Q: What does r²SCAN+U give for MgMn2SeF4 (P-4m2, No. 115)?
A: The largest atomic moment is 4.14 μB, the magnetisation is 0.00 T and the lead of parallel spins over the best other order is -47 meV per magnetic atom.

Task: estimate the r2SCAN result for NaLiBa2F6 (I4/m).
Answer: density 5.02 g/cm³, energy above competing phases 40 meV/atom and cohesive energy 4.90 eV/atom

Task: estimate the HSEsol result for KAgTe (P4/nmm, No. 129).
Answer: calculated least direct gap 1.54 eV, density 5.14 g/cm³ and energy above competing phases 17 meV/atom

Experimentally, FeSO4 (Pnma) has a volume of 11.81 Å³/atom (293 K, diffraction).
Task: estimate the r2SCAN result for FeSO4 (I4_1/amd, No. 141).
Answer: volume 10.7 Å³/atom

Q: What does r2SCAN give for YCo4P2 (P4_2/mnm, No. 136)?
A: The energy of formation is -0.69 eV/atom.

Q: What does r2SCAN give for CsCuPdF6 (C2/c)?
A: The volume is 16.2 Å³/atom.

Q: What does r2SCAN give for KTlF4 (P4/mmm, No. 123)?
A: The energy of formation is -2.38 eV/atom.

Task: estimate the r2SCAN result for Ba2Hg7Te8 (P422, No. 89).
Answer: energy of formation -0.63 eV/atom

Task: estimate the an optimally tuned hybrid with spin-orbit coupling result for AcCuCl4 (I4_1/a, No. 88).
Answer: calculated band gap 5.84 eV

Task: estimate the PBE result for TaMnSi (P-62m, No. 189).
Answer: net moment 0.10 μB/atom

Task: estimate the r²SCAN+rVV10 result for CsSnCl3 (R3c, No. 161).
Answer: energy of formation -1.71 eV/atom

Task: estimate the r2SCAN result for BaB4O7 (C2).
Answer: net moment 0.00 μB/atom

Q: What does r2SCAN give for Ca4Pt4CuAg (Pmmm)?
A: The net moment is 0.00 μB/atom.

Q: What does r2SCAN give for LaGdAu2 (Fm-3m)?
A: The bulk modulus is 80 GPa.

Task: estimate the r2SCAN result for MgZn2N2 (P-3m1, No. 164).
Answer: electronic permittivity by r2SCAN 7.22

Task: estimate the r²SCAN+U result for CuFeF5 (C2/m, No. 12).
Answer: volume 12.8 Å³/atom

Task: estimate the r²SCAN+rVV10 result for Rb2Ag2SiTe4 (Ccce, No. 68).
Answer: net moment 0.00 μB/atom

Q: What does r2SCAN give for K2TcBr6 (Fm-3m)?
A: The volume is 31.5 Å³/atom.

Experimentally, MgPo (NiAs type, P63/mmc) has a density of 6.7 g/cm³ (calculated from lattice parameters).
Q: What does r2SCAN give for MgPo (F-43m, No. 216)?
A: The density is 5.25 g/cm³, the energy above competing phases is -402 meV/atom and the cohesive energy is 2.72 eV/atom.

Task: estimate the HSE06 result for HSBr (P2_1, No. 4).
Answer: calculated least direct gap 3.36 eV

As measured, BaSrTi2O6 (alloy, Pm-3m) has a band gap of 3.46 eV (film, optical absorption edge).
Task: estimate the HSE06 result for BaSrTi2O6 (R3m, No. 160).
Answer: calculated band gap 3.72 eV

Task: estimate the r²SCAN+U result for Co6O(PO4)4 (P-1, No. 2).
Answer: density 3.91 g/cm³ and energy above competing phases 53 meV/atom

Task: estimate the GW (G0W0 from r²SCAN) result for Ne2MoS2 (P-3m1, No. 164).
Answer: calculated band gap 1.76 eV

Task: estimate the r²SCAN+U result for pseudobrookite Fe2TiO5.
Answer: net moment 0.00 μB/atom